{"compound": "C8H18N2S", "space_group": "P-1", "method": "r²SCAN+rVV10", "volume per atom [Å³ per atom]": 8.5}
{"compound": "Mg₂Co₃Cu", "space_group": "R-3m", "method": "r2SCAN", "volume per atom [Å³ per atom]": 13.5}
{"compound": "TiW", "space_group": "Fd-3m", "method": "r2SCAN", "volume per atom [Å³ per atom]": 16.1}
{"compound": "Rb₂CaYbSb₂", "space_group": "P-4m2", "method": "r²SCAN+rVV10", "volume per atom [Å³ per atom]": 39.9}
{"compound": "Fr₂AlTe₃O₁₂", "space_group": "R-3m", "method": "r2SCAN", "volume per atom [Å³ per atom]": 14.4}
{"compound": "La3Ir4Sn13", "space_group": "Pm-3n", "method": "r2SCAN", "volume per atom [Å³ per atom]": 23.7}
{"compound": "BaBe₈As₆", "space_group": "R-3", "method": "r2SCAN", "volume per atom [Å³ per atom]": 17.8}
{"compound": "PbP₆N₁₂H₄", "space_group": "Fmm2", "method": "r2SCAN", "volume per atom [Å³ per atom]": 10.8}
{"compound": "CaTeO₃", "space_group": "Pca2₁", "method": "r²SCAN+rVV10", "volume per atom [Å³ per atom]": 16.8, "expt.": "CaTeO3 (P-1): volume 16.44 Å³/atom (250 K, diffraction)"}
{"compound": "CsCuMnBr₆", "space_group": "P1", "method": "r²SCAN+U+rVV10", "volume per atom [Å³ per atom]": 29.9}
{"compound": "RbMnTe₂", "space_group": "I-4m2", "method": "r²SCAN+rVV10", "volume per atom [Å³ per atom]": 34.5}
{"compound": "SmYO2(O2)", "space_group": "Cm", "method": "r2SCAN", "volume per atom [Å³ per atom]": 13.3}
{"compound": "KCuScCl₆", "space_group": "C2", "method": "r²SCAN+rVV10", "volume per atom [Å³ per atom]": 26.4}
{"compound": "KLaPaS₄", "space_group": "Imma", "method": "r²SCAN+rVV10", "volume per atom [Å³ per atom]": 31.7}
{"compound": "La₂Y₂In₃", "space_group": "Cmmm", "method": "r2SCAN", "volume per atom [Å³ per atom]": 29.8}
{"compound": "Sr₃TeS₂", "space_group": "Immm", "method": "r²SCAN+rVV10", "volume per atom [Å³ per atom]": 30.5}
{"compound": "Nb₃PdAu", "space_group": "I4mm", "method": "r2SCAN", "volume per atom [Å³ per atom]": 17.2}
{"compound": "Sc5Sn3P", "space_group": "P63/mcm", "method": "r2SCAN", "volume per atom [Å³ per atom]": 22.0}
{"compound": "Tm4O4(BO3)Cl", "space_group": "P21/c", "method": "r2SCAN", "volume per atom [Å³ per atom]": 13.3}
{"compound": "Sr2Pt4Si3", "space_group": "I-4m2", "method": "r2SCAN", "volume per atom [Å³ per atom]": 19.5}
{"compound": "Ti₂NbPt", "space_group": "P4₂/mmc", "method": "r2SCAN", "volume per atom [Å³ per atom]": 16.4}
{"compound": "Ti₃CoTe", "space_group": "P2₁/m", "method": "r2SCAN", "volume per atom [Å³ per atom]": 17.1}
{"compound": "K₅TlF₆", "space_group": "C2/m", "method": "r2SCAN", "volume per atom [Å³ per atom]": 19.3}
{"compound": "K4IBr3", "space_group": "Pm-3m", "method": "r²SCAN+rVV10", "volume per atom [Å³ per atom]": 37.2}
{"compound": "Ba₈SbP₃Br₄", "space_group": "R-3m", "method": "r²SCAN+rVV10", "volume per atom [Å³ per atom]": 38.1}
{"compound": "K₅NaCl₆", "space_group": "C2/m", "method": "r²SCAN+rVV10", "volume per atom [Å³ per atom]": 28.8}
{"compound": "ZnNi₂AsO₆", "space_group": "P1", "method": "r²SCAN+U", "volume per atom [Å³ per atom]": 9.7}
{"compound": "Cs₂Zn₂S₃", "space_group": "C2/m", "method": "r²SCAN+rVV10", "volume per atom [Å³ per atom]": 26.8}
{"compound": "CoTaTe5", "space_group": "Cmcm", "method": "r²SCAN+rVV10", "volume per atom [Å³ per atom]": 26.0}
{"compound": "CrPt5Sb", "space_group": "P4/mmm", "method": "r2SCAN", "volume per atom [Å³ per atom]": 16.8}
{"compound": "HfMo₂Ga₂", "space_group": "P4/mbm", "method": "r2SCAN", "volume per atom [Å³ per atom]": 16.2}
{"compound": "TiRhP", "space_group": "Pnma", "method": "r2SCAN", "volume per atom [Å³ per atom]": 13.7}